Formula  Symmetry  Case  experimental value  Theory  Remark  Result
wolframite-type TaScO₄  -  Ga dopant on a Ta site (Ga_Ta), on 1 of 4 sublattice sites  -  HSE06 hybrid DFT  -  calculated widest gap near the Fermi level 3.337 eV; calculated gap between filled and empty levels 1.888 eV; net spin moment of the cell 2 μB; largest spin moment on one atom 0.818 μB
monoclinic ordered Cd₀.₇₅Zn₀.₂₅S  Pm, No. 6  -  -  vdW-DF-cx  -  calculated widest gap near the Fermi level 1.108 eV; calculated gap between filled and empty levels 1.108 eV
trigonal Ga₂BP₃  P3m1, No. 156  -  -  DFT-LDA  -  calculated widest gap near the Fermi level 0.784 eV; calculated gap between filled and empty levels 0.784 eV
trigonal AlGa₂In₅N₈  P3m1, No. 156  O dopant on a N site (O_N) (site 2 of 8), on 1 of 24 sublattice sites  -  HSE06 hybrid DFT  -  calculated widest gap near the Fermi level 0.491 eV; calculated gap between filled and empty levels 0.000 eV
monoclinic ZnCdMgS₃  Cm, No. 8  Ga dopant on a Cd site (Ga_Cd), with 16.7% gallium  -  r2SCAN meta-GGA  doubtful: the moment doesn't fit the electron count, so bands are partly filled on this k-mesh  calculated widest gap near the Fermi level 2.070 eV; calculated gap between filled and empty levels 0.000 eV
rhombohedral ordered In₀.₅Al₀.₅Sb  R3m, No. 160  neutral In monovacancy (V_In) (site 2 of 2), supercell size: 32 atoms  -  vdW-DF2  -  calculated widest gap near the Fermi level 0.249 eV; calculated gap between filled and empty levels 0.000 eV
Sn2Si5Ge7  P1  -  -  GW (G0W0@r2SCAN)  -  calculated widest gap near the Fermi level 0.837 eV; calculated gap between filled and empty levels 0.837 eV
Mg3N2  P63/mmc  -  Mg3N2 (anti-bixbyite, Ia-3): band gap 2.8 eV  r2SCAN meta-GGA  -  calculated widest gap near the Fermi level 1.938 eV; calculated gap between filled and empty levels 1.938 eV
trigonal NaKTeBr₆  P312, No. 149  neutral Br interstitial (Brᵢ), supercell size: 27 atoms  -  HSE06 hybrid DFT  doubtful  calculated widest gap near the Fermi level 1.871 eV
tetradymite-type Bi₂Se₂Te  -  Lu dopant on a Bi site (Lu_Bi), with 25% lutetium  undoped Bi2Se2Te (alloy, R-3m): band gap 0.25 eV (ARPES at 10-80 K)  HISS+SOC  -  calculated widest gap near the Fermi level 0.649 eV; calculated gap between filled and empty levels 0.649 eV
orthorhombic AlGa₅N₆  C222, No. 21  neutral N monovacancy (V_N) (next to 1 Al and 3 Ga), supercell size: 24 atoms  -  HSE06 hybrid DFT  -  calculated widest gap near the Fermi level 2.267 eV; calculated gap between filled and empty levels 0.000 eV
SiO2  P1  Pd substituting for Si (site 2 of 4), 1 in 8  undoped SiO2 (phase not stated): band gap 9.0 eV (300 K)  GGA-PBEsol  -  calculated widest gap near the Fermi level 2.804 eV; calculated gap between filled and empty levels 0.607 eV
orthorhombic Sn₂Sr₃O₇  Cmcm, No. 63  -  -  WC  -  calculated widest gap near the Fermi level 2.274 eV; calculated gap between filled and empty levels 2.274 eV
B20 RuSi  -  -  band gap 0.26 eV (electrical transport)  HSE06 hybrid DFT  -  calculated widest gap near the Fermi level 0.777 eV; calculated gap between filled and empty levels 0.777 eV
trigonal CoLiRb₂Cl₆  P-3m1, No. 164  -  -  B1WC  -  calculated widest gap near the Fermi level 3.198 eV; calculated gap between filled and empty levels 3.198 eV
Si-III  -  Co on a lattice site (Co_Si), on 1 of 64 sublattice sites  undoped Si (Ia-3): band gap 0.03 eV (far-infrared transmission)  HSE06 hybrid DFT  doubtful  calculated widest gap near the Fermi level 0.240 eV; calculated gap between filled and empty levels 0.000 eV